DFT (PBEsol) gives Pb2SnSiAs4 in I-4 (remark: doubtful: it relaxed to a cell whose proportions differ from the given one's by over 8%; without LO-TO splitting) a highest zone-center phonon frequency of 385 cm⁻¹.
DFT (PBEsol) gives InAl4PAs4 in Imm2 (remark: without LO-TO splitting) a highest zone-center phonon frequency of 415 cm⁻¹.
MACE-MPA-0 (machine-learned potential) predicts that B20 MnSi (remark: without LO-TO splitting) has a highest zone-center phonon frequency of 400 cm⁻¹. As measured, MnSi (P213) has a highest zone-centre phonon of 452 cm⁻¹ (single crystal, 17 K, Raman scattering).
PET-OMat-S (machine-learned potential) predicts that Eu4PtPd intermetallic in C2/m (remark: without LO-TO splitting) has a highest zone-center phonon frequency of 116 cm⁻¹.
PET-MAD-S 1.6 (machine-learned potential) gives HgPdAu6 intermetallic in I4/mmm (remark: without LO-TO splitting) a highest zone-center phonon frequency of 135 cm⁻¹.
r2SCAN meta-GGA gives TeSe3O in P1 ((010)-plane biaxial strain: +2%, cell clamped out of plane) (remark: without LO-TO splitting) a highest zone-center phonon frequency of 707 cm⁻¹.
DFT (PBEsol) predicts that TaTi3Si4 (tantalum titanium silicide) in Pmm2 (remark: without LO-TO splitting) has a highest zone-center phonon frequency of 422 cm⁻¹.
SevenNet-l3i5 (machine-learned potential) gives Cu2CdSiSe4 in Pmn21 (+2% uniaxial strain along [010]) (remark: without LO-TO splitting) a highest zone-center phonon frequency of 385 cm⁻¹.
DFT (PBEsol) gives scheelite-type YVO4 in I4_1/a ((100)-plane biaxial strain: -3%, cell clamped out of plane) (remark: without LO-TO splitting) a highest zone-center phonon frequency of 867 cm⁻¹. When unstrained YVO4 (I41/a) is measured, the highest zone-centre phonon is 829.4 cm⁻¹ (Raman scattering).
PET-OMAD-S (machine-learned potential) predicts that Hf3VC4 (hafnium vanadium carbide) in Pm-3m (remark: without LO-TO splitting) has a highest zone-center phonon frequency of 612 cm⁻¹.
PET-OMAD-S (machine-learned potential) gives MgLa2Al intermetallic in Fm-3m (remark: without LO-TO splitting) a highest zone-center phonon frequency of 200 cm⁻¹.
HSE06 hybrid DFT predicts that SrCaWMoO8 in I-4 (remark: without LO-TO splitting) has a highest zone-center phonon frequency of 948 cm⁻¹.
DFT (PBEsol) gives Be3CdZn3Te7 in R3m (remark: without LO-TO splitting) a highest zone-center phonon frequency of 485 cm⁻¹.
DFT (PBEsol) predicts that SrCaSn2O6 (strontium calcium tin oxide) in Pmc2_1 (lattice fixed to that of SrCaPb2O6) (remark: without LO-TO splitting) has a highest zone-center phonon frequency of 595 cm⁻¹.
r2SCAN meta-GGA predicts that Sc2CrAuC (scandium chromium gold carbide) in P4/mmm (at 4 GPa) (remark: without LO-TO splitting) has a highest zone-center phonon frequency of 729 cm⁻¹.
r²SCAN+rVV10 gives Sn2Ge2SSe3 in Pm (remark: without LO-TO splitting) a highest zone-center phonon frequency of 258 cm⁻¹.